formula & symmetry & case & method & remark & result & measured \\
\hline
GaAl3O6 & R3 & Sn substituting for Ga, 1 in 4 & GGA-PBE & - & net magnetic moment of the simulation cell (spin only) 0.926 μ_B; maximum spin magnetic moment on a single atom 0.325 μ_B & - \\
NaLiPNbS6 & R3 & - & GGA-PBEsol & - & m_e* 1.20 m_e & - \\
ZrTiSi4 & F222 & - & GGA-PBEsol & - & mean density of states in a window of roughly ±0.2 eV centred on E_F 0.359 states/eV per atom & - \\
NbC & F-43m & - & DFT-LDA & - & mean density of states in a window of roughly ±0.2 eV centred on E_F 0.507 states/eV per atom; average Fermi velocity 5.301 10⁵ m/s & - \\
monoclinic Ga2O3(100) slab & - & slab thickness = 6.0 Å & PBEsol+D3 & - & computed smallest direct gap 2.248 eV & bulk Ga2O3 (β, C2/m): smallest direct gap = 4.9 eV (ARPES) \\
MgAu2Al & P63/mmc & - & MACE-MPA-0 (machine-learned potential) & - & G_Hill 35.32 GPa; Young's modulus (Voigt–Reuss–Hill average) 94.68 GPa; stiffness matrix element C11 161.2 GPa; stiffness matrix element C12 77.15 GPa; stiffness matrix element C13 71.65 GPa; stiffness matrix element C33 131.8 GPa & - \\
MgZnO2 & P4/mmm & - & GGA-PBEsol & - & static dielectric constant κ 16.1 & - \\
HAlO2 & Pa-3 & F substituting for O, 1 in 16 & r2SCAN+rVV10 & doubtful: it includes the strain energy of another functional's geometry & substitution energy E_sub 3.37 eV & - \\
rock-salt ZnO & Fm-3m & (001) surface, 4.3 Å film & HSE06@PBE & - & computed electronic band gap 2.53 eV & bulk ZnO (P63mc): band gap = 3.37 eV (powder, 10 K, photoluminescence) \\
Li2PdO2 & Immm & neutral missing Pd atom, cell size N_atoms = 45 & r2SCAN meta-GGA & doubtful: the moment doesn't fit the electron count, so bands are partly filled on this k-mesh & net magnetic moment of the simulation cell (spin only) 1.801 μ_B; maximum spin magnetic moment on a single atom 0.286 μ_B & - \\
ZnWO4 & P2/c & (001) surface, 9.9 Å film & GGA-PBEsol & - & electron affinity χ 4.94 eV & - \\
WMoS4 & Pm & sheet, 2 layers & GGA-PBE & doubtful & VBM depth below vacuum 5.36 eV & - \\
Sr4Al3GaGe4 & P-6m2 & - & GGA-PBEsol & doubtful: the cell and its end members may not have kept one structure & ΔE_mix vs. P-6m2 SrAlGe and P-6m2 SrGaGe 0.704 meV atom⁻¹ & - \\
YSc2In2N5(010) slab & Immm & slab thickness = 7.0 Å & SevenNet-0 (machine-learned potential) & - & surface energy per unit area 0.90 J/m2 & - \\
VOCl & Pmmn & sheet, 1 layer & r2SCAN+rVV10 & - & electron affinity χ 5.44 eV & - \\
W2MoS6 & P1 & vanadium on the Mo site, site fraction 1/4 & PBE+D3(BJ) & - & substitution energy E_sub -0.04 eV & - \\